InAuAl2P4 (space group Pmm2), -2.4% uniaxial strain along [010] by GGA-PBEsol → atomic volume 21 Å³ per atom
WSn2 (space group P6_222) by GGA-PBE → atomic volume 20 Å³ per atom
InGaPAs (space group Cm), +1.5% biaxial strain in the (001) plane by GGA-PBE → atomic volume 25 Å³ per atom
BePbSTe (space group R3m), uniaxial strain ε = +1.2% along [11-20] by rev-vdW-DF2 → atomic volume 23 Å³ per atom
MnZrO3 (space group R3c), biaxially strained by -1% in the (0001) plane by MACE-MPA-0 (machine-learned potential) → atomic volume 13 Å³ per atom
inverse perovskite Ti3AlN, biaxially strained by +1.5% in the (001) plane by MACE-MPA-0 (machine-learned potential) → atomic volume 14 Å³ per atom
ZrHfO4 (space group P-4m2), biaxially strained by +2% in the (001) plane by RPBE → atomic volume 12 Å³ per atom
HfZrN2 (space group Pmma), biaxially strained by -3.6% in the (010) plane by PET-MAD-S 1.6 (machine-learned potential) → atomic volume 11 Å³ per atom
Cs2PbSnI6 (space group Pmc2_1), biaxially strained by +1.5% in the (001) plane by DFT-LDA → atomic volume 41 Å³ per atom
natroxalate (NaCO2), uniaxial strain ε = +1% along [010] by GGA-PBEsol → atomic volume 12 Å³ per atom [experiment: unstrained NaCO2 (P21/c): volume = 11.71 Å³/atom (140 K, diffraction)]
MnGeO3 ilmenite, uniaxial strain ε = -2.4% along [0001] by rigid-ion Morse (force field) → atomic volume 10 Å³ per atom [experiment: unstrained MnGeO3 (Pbca): volume = 12.07 Å³/atom (diffraction)]
CdZn3Te4 (space group P3m1), biaxially strained by +1.2% in the (0001) plane by CHGNet 0.3.0 (machine-learned potential) → atomic volume 31 Å³ per atom
W2SeTe3 (space group P-6m2), P3m1 order with 15% unlike pairs by PBE+D3(BJ) → atomic volume 23 Å³ per atom
Mg2Zn5O7 (space group R3m), at 16 GPa by r2SCAN meta-GGA → atomic volume 11 Å³ per atom
Ti7C3N4 (space group I4mm), +3% biaxial strain in the (001) plane by GGA-PBEsol → atomic volume 10 Å³ per atom
Fe2Ge3Si (space group Fmm2) by GGA-PBEsol → atomic volume 13 Å³ per atom